{"formula": "chromium tantalum oxide CrTaO4", "sg": "I41md", "xc": "r2SCAN+rVV10", "largest site-resolved magnetic moment [μ_B]": 2.39, "magnetization [T]": 0.00, "energy of the lowest non-ferromagnetic order relative to the ferromagnetic state [meV per magnetic atom]": -3}
{"formula": "terbium cobalt germanide Tb3Co2Ge7", "sg": "Cmmm", "xc": "r2SCAN", "mass density [g/cm³]": 8.42, "energy relative to competing phases [meV/atom]": 10, "density of states at the Fermi level [per eV per atom]": 0.49}
{"formula": "magnesium nickel oxide MgNi4O8", "sg": "R-3m", "xc": "r2SCAN+U", "modulus of rigidity [GPa]": 74, "E-modulus [GPa]": 183}
{"formula": "titanium vanadium oxide TiV2O6", "sg": "Pbcn", "xc": "r2SCAN+U", "calculated energy gap [eV]": 0.79}
{"formula": "V6RhCu intermetallic", "sg": "Pm-3", "xc": "r2SCAN", "cell volume per atom [Å3/atom]": 13.1}
{"formula": "Sr3Ir(CN)3", "sg": "P63/m", "case": "(10-10) surface", "xc": "r2SCAN", "ionization potential [eV]": 2.62}
{"formula": "radium phosphide RaP8", "sg": "P-1", "xc": "r2SCAN", "mass density [g/cm³]": 3.76, "energy relative to competing phases [meV/atom]": 12, "cohesive energy of the solid [eV atom⁻¹]": 3.55}
{"formula": "cubic O3SrV", "sg": "Pm-3m", "xc": "r2SCAN+U", "modulus of rigidity [GPa]": 103, "E-modulus [GPa]": 263, "observed": "shear modulus 90 GPa, Young's modulus 224 GPa"}
{"formula": "Mg2CrGa3", "sg": "Cmcm", "xc": "r2SCAN", "net magnetic moment μ [μB/atom]": 0.00}
{"formula": "Si2Se", "sg": "P21212", "case": "temperature: 300", "xc": "Boltzmann equation in r2SCAN+rVV10", "average κ_L at room temperature (BTE, r2SCAN) [W/(m·K)]": 12.11, "minimum over directions of the lattice thermal conductivity κ_l at room temperature from r2SCAN Boltzmann transport [W/(m·K)]": 2.21, "κ_lat anisotropy (most conductive over least conductive direction) at room temperature in r2SCAN with a dispersion correction": 9.9, "r2SCAN+vdW average phonon linewidth-to-frequency ratio at room temperature [%]": 0.8, "fractional contribution of intermode tunnelling to κ_ph at room temperature from the phonon Boltzmann equation in r2SCAN [%]": 0.51}
{"formula": "KSi2O3N", "sg": "P6322", "xc": "r2SCAN", "formation energy from the elements [eV atom⁻¹]": -2.40}
{"formula": "lead indium telluride Pb4InTe5", "sg": "I4/mmm", "xc": "r2SCAN+rVV10, from the Fermi surface", "direction-averaged plasma frequency [eV]": 2.13}
{"formula": "Ti3NbIn2N2", "sg": "P3m1", "xc": "PBEsol", "cell volume per atom [Å3/atom]": 14.3}
{"formula": "magnesium vanadium oxide Mg8V5O16", "sg": "P1", "xc": "r2SCAN+U", "calculated energy gap [eV]": 0.73}
{"formula": "potassium strontium niobium oxide KSrNb2O6", "sg": "P4/mmm", "xc": "r2SCAN+rVV10", "mass density [g/cm³]": 5.27, "energy relative to competing phases [meV/atom]": -18, "cohesive energy of the solid [eV atom⁻¹]": 6.39, "density of states at the Fermi level [per eV per atom]": 0.18}
{"formula": "zirconium titanium nitride ZrTi2N", "sg": "Cmmm", "xc": "r2SCAN", "mass density [g/cm³]": 5.51, "energy relative to competing phases [meV/atom]": -13, "cohesive energy of the solid [eV atom⁻¹]": 6.07, "density of states at the Fermi level [per eV per atom]": 0.37}